At the TM level, dhcp palladium shows a calculated E_gap of 0.0 eV. When Pd (phase not stated) is measured, the band gap is 0 eV (a metal, no gap). According to B3LYP, AlGaIn3N5 [R3m] (-1.5% isotropic strain within the (10-10) plane) has a calculated E_gap of 1.6 eV. According to HSE06+D3(BJ), MoWSSe3 [P3m1] has a calculated E_gap of 1.1 eV. According to MVS, InSb2Te [P-1] has a calculated E_gap of 0.0 eV. According to DFT-r2SCAN, TiNiPtAl [F-43m] (at 8 GPa) has a calculated E_gap of 0.0 eV. According to HSE12+SOC, Al2Li [Fm-3m] has a calculated E_gap of 0.0 eV. According to HISS, SnMg2SiAs4 [I-4] (at the lattice parameters of Cd2SnSiAs4) has a calculated E_gap of 2.2 eV. At the DFT (LDA) level, ordered Ta0.5Nb0.5W3 [P4/mmm] shows a calculated E_gap of 0.0 eV. At the MGGAC level, ordered GaP0.4As0.6 [I-4m2] shows a calculated E_gap of 2.0 eV. Experiment gives GaP0.4As0.6 (alloy, F-43m) a band gap of 1.91 eV (300 K). According to vdW-DF2, CuYSTe [R-3m] has a calculated E_gap of 1.2 eV. At the DFT-HSE06 level, PbNa2I4 [Cmmm] ((001) in-plane biaxial strain of +2.4%, no out-of-plane cell relaxation) shows a calculated E_gap of 3.7 eV. According to DFT (LDA), Zn6S2TeSe3 [P1] has a calculated E_gap of 1.3 eV.